Simulation summary

BaSr3Co2Pd2N2 (Fmmm), -0.5% biaxial strain in the (010) plane | DFT (r2SCAN) | near-Fermi-level density of states (DOS, window half-width ≈ 0.2 eV): 0.397 states/eV per atom | E_strain: 0.658 meV per atom | average in-plane normal stress (+ tensile, − compressive): -1.041 GPa
IrLaPdTi₂ (I4mm, No. 107) | DFT (LDA) | near-Fermi-level density of states (DOS, window half-width ≈ 0.2 eV): 0.743 states/eV per atom
ordered La₃As₁.₅P₀.₅ (Cm, No. 8), uniaxial [100] strain of +0.5% | HISS | near-Fermi-level density of states (DOS, window half-width ≈ 0.2 eV): 0.420 states/eV per atom | E_strain: 0.152 meV per atom | stress along the uniaxial loading direction (positive for tension): 0.289 GPa
C38-type AlGeMn, -2% (110) biaxial strain | DFT (LDA) | near-Fermi-level density of states (DOS, window half-width ≈ 0.2 eV): 0.631 states/eV per atom | degree of spin polarisation around E_F: -53.04 % | maximum site-projected spin moment: 1.834 Bohr magnetons | E_strain: 10.17 meV per atom | average in-plane normal stress (+ tensile, − compressive): -5.660 GPa; vs expt.: unstrained AlGeMn (P4/nmm): ordered moment 1.4 μB (powder, for Mn, neutron diffraction)
ordered Zr₀.₂₅Ti₀.₇₅Si (Cm, No. 8), uniaxial [100] strain of -2% | DFT-PBEsol | near-Fermi-level density of states (DOS, window half-width ≈ 0.2 eV): 0.393 states/eV per atom | E_strain: 3.279 meV per atom | stress along the uniaxial loading direction (positive for tension): -3.320 GPa
Ag₂Lu (I4/mmm, No. 139) | DFT-PBEsol | near-Fermi-level density of states (DOS, window half-width ≈ 0.2 eV): 0.340 states/eV per atom | mean carrier speed at the Fermi energy: 6.657 10⁵ m/s | isotropically averaged Drude plasma energy: 4.964 eV | Drude ħω_p (ab-plane component): 5.141 eV | Drude plasma energy ħω_p along the c axis: 4.590 eV | ⟨ρλ⟩ (orientational average): 15.75 10⁻¹⁶ Ω m²
Ca₃Cu₂Mg (P4/mmm, No. 123) | hybrid DFT (HSE06) | near-Fermi-level density of states (DOS, window half-width ≈ 0.2 eV): 0.680 states/eV per atom
BPd₂ (Pnnm, No. 58), -2.4% (100) biaxial strain | DFT-PBEsol | near-Fermi-level density of states (DOS, window half-width ≈ 0.2 eV): 0.261 states/eV per atom | E_strain: 7.669 meV per atom | average in-plane normal stress (+ tensile, − compressive): -4.163 GPa
Ag₆In (C2/m, No. 12) | WC | near-Fermi-level density of states (DOS, window half-width ≈ 0.2 eV): 0.281 states/eV per atom
In₂La₆NO (Fm3̄m, No. 225), same cell size and shape as La₆Al₂NO | DFT (r2SCAN) (remark: doubtful) | near-Fermi-level density of states (DOS, window half-width ≈ 0.2 eV): 0.472 states/eV per atom
NbW3Al4 (Pm) | OFR2 | near-Fermi-level density of states (DOS, window half-width ≈ 0.2 eV): 0.469 states/eV per atom
As₂C₂TaTi₃ (P3m1, No. 156) | hybrid DFT (HSE06) | near-Fermi-level density of states (DOS, window half-width ≈ 0.2 eV): 0.367 states/eV per atom
Lu2PdAg (P4/mmm), +1% uniaxial strain along [110] | DFT-PBEsol (remark: doubtful) | near-Fermi-level density of states (DOS, window half-width ≈ 0.2 eV): 0.562 states/eV per atom | mean carrier speed at the Fermi energy: 6.620 10⁵ m/s
TiNb6Ga (Amm2) | DFT (LDA) | near-Fermi-level density of states (DOS, window half-width ≈ 0.2 eV): 1.111 states/eV per atom
AlAsBiGa (R3m, No. 160) | vdW-DF-cx | near-Fermi-level density of states (DOS, window half-width ≈ 0.2 eV): 0.069 states/eV per atom
P (P2/m), -0.5% uniaxial strain along [010] | LDA (VWN) | near-Fermi-level density of states (DOS, window half-width ≈ 0.2 eV): 0.042 states/eV per atom
HfN₄Nb₂V (P3m1, No. 156) | DFT-PBEsol | near-Fermi-level density of states (DOS, window half-width ≈ 0.2 eV): 0.249 states/eV per atom | VRH shear modulus G: 184.4 GPa | Hill Young's modulus E_H: 463.6 GPa | single-crystal elastic constant C11: 580.3 GPa | single-crystal elastic constant C12: 186.6 GPa | single-crystal elastic constant C13: 169.8 GPa
AgCuHf₂ (P4/mmm, No. 123) | DFT (r2SCAN) | near-Fermi-level density of states (DOS, window half-width ≈ 0.2 eV): 1.010 states/eV per atom | mean carrier speed at the Fermi energy: 4.216 10⁵ m/s | isotropically averaged Drude plasma energy: 5.813 eV | Drude ħω_p (ab-plane component): 6.256 eV | Drude plasma energy ħω_p along the c axis: 4.806 eV | ⟨ρλ⟩ (orientational average): 7.162 10⁻¹⁶ Ω m²
Sn₂Zr (Cmcm, No. 63) | DFT (LDA) | near-Fermi-level density of states (DOS, window half-width ≈ 0.2 eV): 0.365 states/eV per atom
Sc2VC2 (C2/c) | optB88-vdW | near-Fermi-level density of states (DOS, window half-width ≈ 0.2 eV): 0.550 states/eV per atom
SiSn (P3m1) | vdW-DF-cx | near-Fermi-level density of states (DOS, window half-width ≈ 0.2 eV): 0.198 states/eV per atom
Sc3ZnAl3Si2 (P-62m) | mTASK | near-Fermi-level density of states (DOS, window half-width ≈ 0.2 eV): 0.425 states/eV per atom
Ge₇Pb (P4̄m2, No. 115) | LDA (VWN) | near-Fermi-level density of states (DOS, window half-width ≈ 0.2 eV): 0.107 states/eV per atom
Au₃In₂Sc₂ (R3̄m, No. 166), same cell size and shape as Sc₂Rh₃In₂ | DFT (LDA) | near-Fermi-level density of states (DOS, window half-width ≈ 0.2 eV): 0.551 states/eV per atom
NW (Fm3̄m, No. 225) | DFT-PBEsol | near-Fermi-level density of states (DOS, window half-width ≈ 0.2 eV): 0.636 states/eV per atom | mean carrier speed at the Fermi energy: 8.414 10⁵ m/s | energy relative to the WC-type phase: 401.7 meV per atom
IrPdZr₆ (I4/mmm, No. 139), same cell size and shape as Ti₆IrPd | WC | near-Fermi-level density of states (DOS, window half-width ≈ 0.2 eV): 0.712 states/eV per atom
BaGe₃Pd (I4mm, No. 107), uniaxial [110] strain of -3% | hybrid DFT (HSE06) | near-Fermi-level density of states (DOS, window half-width ≈ 0.2 eV): 0.310 states/eV per atom | E_strain: 6.940 meV per atom | stress along the uniaxial loading direction (positive for tension): -3.281 GPa
Co₄Si₄TaZr (Cmmm, No. 65), +1.6% biaxial strain parallel to (001), zero out-of-plane strain | r²SCAN+SOC | near-Fermi-level density of states (DOS, window half-width ≈ 0.2 eV): 0.427 states/eV per atom | E_strain: 10.47 meV per atom | average in-plane normal stress (+ tensile, − compressive): 7.845 GPa
GeSi₃WZr (P4mm, No. 99) | BEEF-vdW | near-Fermi-level density of states (DOS, window half-width ≈ 0.2 eV): 0.293 states/eV per atom
S₂SeSn₂Te (P3m1, No. 156), uniaxial [11̄00] strain of -0.5% | DFT (LDA) | near-Fermi-level density of states (DOS, window half-width ≈ 0.2 eV): 0.236 states/eV per atom
TiSSe (P-3m1) | DFT (LDA) | near-Fermi-level density of states (DOS, window half-width ≈ 0.2 eV): 0.294 states/eV per atom
Ta₃Zn₂Zr (Fmm2, No. 42) | HISS | near-Fermi-level density of states (DOS, window half-width ≈ 0.2 eV): 0.585 states/eV per atom